First-principles data

## intermetallic Sc2Ir (space group I4/mmm, tetragonal)
DFT (LDA) results
volume: 18.9 Å³ per atom

## ordered Mg0.25Hg0.75O (space group Pmmm, orthorhombic)
DFT-r2SCAN results
volume: 13.6 Å³ per atom

## Hg3Mg3Se5Te (space group P3m1, trigonal)
DFT-r2SCAN results
volume: 28.9 Å³ per atom

## CdZnSe2 (space group Cm)
r2SCAN+SOC results
volume: 25.6 Å³ per atom

## Ca4OS3 (space group Pmn21)
DFT-r2SCAN results
volume: 25.2 Å³ per atom

## Cd5PbTe5S (space group R3, rhombohedral)
DFT-PBEsol results
volume: 33.6 Å³ per atom

## Ni7Ge (nickel germanide) (space group Fm-3m, cubic), +1.2% biaxial strain in the (001) plane
DFT-r2SCAN results
volume: 10.9 Å³ per atom

## double perovskite MgBa2TeO6
MACE-MPA-0+D3(BJ) (machine-learned potential) results
volume: 13.7 Å³ per atom

## CoCu2Sn2 (space group P3m1), at 16 GPa
MACE-MPA-0 (machine-learned potential) results
volume: 14.9 Å³ per atom

## Nb5TaAs2P4 (space group Imm2, orthorhombic), -3% biaxial strain in the (001) plane
DFT-r2SCAN results
volume: 16.0 Å³ per atom

## K2S2O5 (space group P21/m, monoclinic), -2.25% biaxial strain in the (001) plane
DFT-r2SCAN results
volume: 17.2 Å³ per atom
experiment: unstrained K2S2O5 (P21/m): volume = 17.50 Å³/atom (diffraction)

## intermetallic AlSc4Zr (space group P4/mmm, tetragonal)
optB88-vdW results
volume: 22.2 Å³ per atom

## Mg3Cd2S3Se2 (space group Imm2, orthorhombic)
HSEsol results
volume: 24.5 Å³ per atom

## c-Hf3N4
DFT-r2SCAN results
volume: 10.8 Å³ per atom
experiment: volume = 10.75 Å³/atom (diffraction)

## Hg3SSe2 (space group P3m1, trigonal), at 4 GPa
Stillinger-Weber (force field) results
volume: 25.4 Å³ per atom

## BaIrSiO6 (space group P312)
HSE03 results
volume: 13.8 Å³ per atom